With TM, we obtain for Fe on the vanadium site in monoclinic VOF$_2$ (Cc) (1 out of 8) a calculated largest spacing between adjacent energy levels near the Fermi level of 0.563 eV and a calculated occupied-unoccupied gap of 0.000 eV.

Calculations on a neutral missing Rb atom (site 1 of 2) in monoclinic Rb$_2$Po$_3$ (Cc) (calculated in a cell of 30 atoms) with HSE06 (remark: doubtful) yield a calculated largest spacing between adjacent energy levels near the Fermi level of 0.498 eV and a calculated occupied-unoccupied gap of 0.000 eV.

With r2SCAN, we obtain for monoclinic Cs$_2$PbSn$_2$Te$_4$ (C2/m) a calculated largest spacing between adjacent energy levels near the Fermi level of 0.931 eV and a calculated occupied-unoccupied gap of 0.931 eV.

With HSE06, we obtain for Sn replacing Cu (SnCu) in stannite Cu2ZnGeS4 (1 in 10) a calculated largest spacing between adjacent energy levels near the Fermi level of 1.180 eV and a calculated occupied-unoccupied gap of 0.000 eV. Experiment gives undoped Cu2ZnGeS4 (stannite, I-42m) a band gap of 2.25 eV (300 K, direct).

Calculations on monoclinic CdZn$_4$S$_5$ (Cm) with r²SCAN+rVV10 yield a calculated largest spacing between adjacent energy levels near the Fermi level of 2.319 eV and a calculated occupied-unoccupied gap of 2.319 eV. Experiment gives CdZn4S5 (alloy, F-43m) a band gap of 3.25 eV (film, 190 nm, optical absorption).

With HSE06, we obtain for a 2D slab of ZrReS$_4$ a calculated largest spacing between adjacent energy levels near the Fermi level of 0.267 eV and a calculated occupied-unoccupied gap of 0.267 eV.

With r²SCANh, we obtain for orthorhombic SrSnO$_3$ (Pnma) a calculated largest spacing between adjacent energy levels near the Fermi level of 3.550 eV and a calculated occupied-unoccupied gap of 3.550 eV. When SrSnO3 (Pnma) is measured, the band gap is 4.0 eV (approximate value).

With DSH, we obtain for monoclinic Ga$_6$AlAs$_7$ (C2) a calculated largest spacing between adjacent energy levels near the Fermi level of 1.839 eV and a calculated occupied-unoccupied gap of 1.839 eV.